Computed values

BaBiO3 (Pm-3m), at 4 GPa by LAK => volume 16.6 Å³/atom; vs experiment: BaBiO3 (C2/m) at ambient pressure: volume 16.35 Å³/atom (diffraction)
In2Si2O7 (Fd-3m), +2% biaxial strain in the (001) plane, other dimensions held by DFT (r2SCAN) (remark: doubtful: two programs disagree under PBEsol) => energy relative to the unstrained cell 13.41 meV/atom
Cu2HgSiS4 (I-42m), pressure: 8 GPa by hybrid DFT (HSE06) => computed smallest direct gap 1.897 eV, hole mass (harmonic mean over directions) 0.533 m_e
YCuP2S6 (P-31c) by HSE06+D3(BJ) => computed smallest direct gap 2.538 eV
Pb3Ge5Se2Te6 (Cm), +1% uniaxial deformation along [100], cell otherwise fixed by DFT (r2SCAN) => mean electron mass 0.39 m_e
InB7P6As2 (P3m1), ε_biax = +0.8% in the (0001) plane by r²SCAN+D3(BJ) => volume 13.8 Å³/atom
Ti2MnRh2CoAl2 (P-4m2) by PET-OMat-S (machine-learned potential) => volume 13.4 Å³/atom
delafossite copper aluminum oxide (R-3m), uniaxial strain ∥ [0001]: -1% by LAK (remark: doubtful) => hole mass (harmonic mean over directions) 3.126 m_e; vs experiment: unstrained CuAlO2 (delafossite 3R, R-3m): hole mass 0.6 m_e (single crystal, in the basal plane, 300 K, ARPES)
magnesium metagermanate ilmenite, uniaxial strain ∥ [1-100]: -0.5% by DFT (PBEsol) => energy relative to the unstrained cell 0.256 meV/atom, uniaxial stress, positive in tension -1.446 GPa
Co4Cu3 (I4/mmm) by DFT (PBEsol) => lowest optical phonon at the zone centre (negative if imaginary) 90.87 cm⁻¹
Sn4SeS3 (P-1) by rev-vdW-DF2 => volume 24.9 Å³/atom
Mg12Ag2AlGa (Cmmm), (001) in-plane biaxial strain of +1%, no out-of-plane cell relaxation by mBEEF => computed band gap 0.00 eV
CdCr2GeO6 (R3) by PBEsol+DMFT => computed band gap 2.73 eV
Sn2Sb3O10 (C2/m) by DFT (LDA) (remark: doubtful: it includes the strain energy of another functional's geometry) => energy of formation -1.63 eV/atom
TlNO2 (P3121), -1.2% biaxial strain in the (0001) plane by MACE-MPA-0 (machine-learned potential) => energy relative to the unstrained cell 0.510 meV/atom, mean in-plane stress, positive in tension -0.394 GPa
zirconia (Pca21) by DFT (r2SCAN) => computed band gap 4.43 eV; vs experiment: ZrO2 (P21/c): band gap 5.5 eV